Simulation summary

According to DFT (PBE), the (100) face of Ga2In3As5 (space group I-4m2, no. 119) (slab thickness = 4.3 Å) has an ionisation energy of 5.04 eV. At the HSE06@PBE level, the (100) face of HgCd2Mg2TeSe4 (space group C2, no. 5) (slab thickness = 9.7 Å) shows an ionisation energy of 6.34 eV. At the DFT (PBEsol) level, the (0001) face of beta-Sn3N4 (slab thickness = 3.4 Å) (remark: doubtful: the cells may differ in a second way, such as a distortion that only some of them made, so their differences needn't come from the stated change) shows an ionisation energy of 6.14 eV. In experiments on Sn3N4 (Fd-3m), the ionisation energy is 5.9 eV (film). According to DFT (PBE), a film, in (0001) orientation, of In2O3 (about 10 Å thick, with yttrium in place of the outermost indium) has an ionisation energy of 3.73 eV. According to DFT (PBEsol), the (11-20) face of GeSiCSn (space group P3m1, no. 156) (slab thickness = 7.4 Å) has an ionisation energy of 4.60 eV. According to DFT (PBE), the (11-20) face of ZnMgO2 (space group R3m, no. 160) (slab thickness = 4.9 Å) has an ionisation energy of 5.48 eV. At the DFT (PBEsol) level, the (110) face of cubic BAs (space group F-43m, no. 216) (slab thickness = 8.5 Å) shows an ionisation energy of 5.19 eV. At the MS2 level, the (110) surface of rock-salt LiCl (space group Fm-3m) (7.2 Å film) shows an ionisation energy of 7.04 eV. According to HSEsol, a two-dimensional crystal of Pt3SSe5 (remark: doubtful) has an ionisation energy of 6.46 eV. At the DFT (LDA) level, a sheet of CdCl2 (space group R-3m) (1 layer) shows an ionisation energy of 8.13 eV. At the DFT (PBEsol) level, the (11-20) face of ZnCd4Te5 (space group R3m, no. 160) (slab thickness = 4.5 Å) shows an ionisation energy of 5.39 eV. At the rSCAN level, the (100) face of rutile (TiO2) (slab thickness = 6.9 Å) shows an ionisation energy of 8.26 eV. When TiO2 (P42/mnm) is measured, the ionisation energy is 8 eV ((110) face). At the DFT (LDA) level, a two-dimensional crystal of MoWS4 (space group C2/m, no. 12) (2 monolayers) shows an ionisation energy of 5.59 eV. At the DFT (r2SCAN) level, the (11-20) surface of ScZnAlO4 (space group R3m) (6.4 Å film) shows an ionisation energy of 6.30 eV. At the DFT (LDA) level, the (10-10) face of NiAs-type MgTe (slab thickness = 7.3 Å) shows an ionisation energy of 5.80 eV. At the DFT (PBE) level, a film, in (11-20) orientation, of AlInP2 (~8 Å thick ({110} of the parent cubic lattice)) shows an ionisation energy of 5.53 eV. According to hybrid DFT (HSE06), the (110) face of chalcopyrite GaCuSe2 (slab thickness = 7.9 Å) has an ionisation energy of 5.84 eV. According to PBEsol+D3, the (100) face of Zn4MgS5 (space group I-4, no. 82) (slab thickness = 4.3 Å) has an ionisation energy of 6.36 eV. At the DFT (PBE) level, the (11-20) face of CuPt-type GaInAs2 (slab thickness = 10.4 Å) shows an ionisation energy of 4.87 eV. At the PW91 level, the (110) face of GaSb (slab thickness = 13.2 Å) shows an ionisation energy of 4.40 eV. As measured, it has an ionisation energy of 4.91 eV ((110) face). At the PBE+D3(BJ) level, a two-dimensional crystal of In2NCl (space group Pmn2_1, no. 31) (1-layer-thick film) shows an ionisation energy of 5.57 eV. At the DFT (PBE) level, the (10-10) face of wurtzite ZnS (space group P6_3mc, no. 186) (slab thickness = 13.0 Å) shows an ionisation energy of 5.86 eV. When ZnS (phase not stated) is measured, the ionisation energy is 7.5 eV (photothreshold). According to DFT (PBEsol), the (111) face of antifluorite Li2S (space group Fm-3m, no. 225) (slab thickness = 13.1 Å) has an ionisation energy of 4.59 eV. According to DFT (PBEsol), the (100) face of NbTaMgO6 (space group P-42_1m, no. 113) (slab thickness = 9.5 Å) has an ionisation energy of 7.99 eV. At the revTPSS level, the (111) surface of vacancy-ordered double perovskite Cs2SnCl6 (space group Fm-3m) (12.4 Å film) shows an ionisation energy of 6.88 eV. According to DFT (LDA), the (11-20) face of AlGaNP (space group R3m, no. 160) (slab thickness = 6.9 Å) has an ionisation energy of 4.89 eV. According to revTPSS, the (11-20) face of wurtzite InSb (slab thickness = 6.9 Å) has an ionisation energy of 4.96 eV. As measured, InSb (F-43m) has an ionisation energy of 4.77 eV. According to r2SCAN+rVV10, the (100) face of TiZrO4 (space group Pmma, no. 51) (slab thickness = 7.8 Å) has an ionisation energy of 6.95 eV. At the rVV10 level, a two-dimensional crystal of 1T-HfS2 (2 monolayers) shows an ionisation energy of 6.52 eV. At the hybrid DFT (HSE06) level, the (11-20) surface of B2NP (space group P3m1) (5.8 Å film) shows an ionisation energy of 5.78 eV. According to DFT (PBE), the (010) face of SiO2 (space group Cc, no. 9) (slab thickness = 13.2 Å) has an ionisation energy of 6.56 eV. When SiO2 (amorphous) is measured, the ionisation energy is 9.4 eV. At the HSE06@PBE level, a film, in (0001) orientation, of Si3N4 (about 7 Å thick, with arsenic in place of the outermost nitrogen) shows an ionisation energy of 5.86 eV.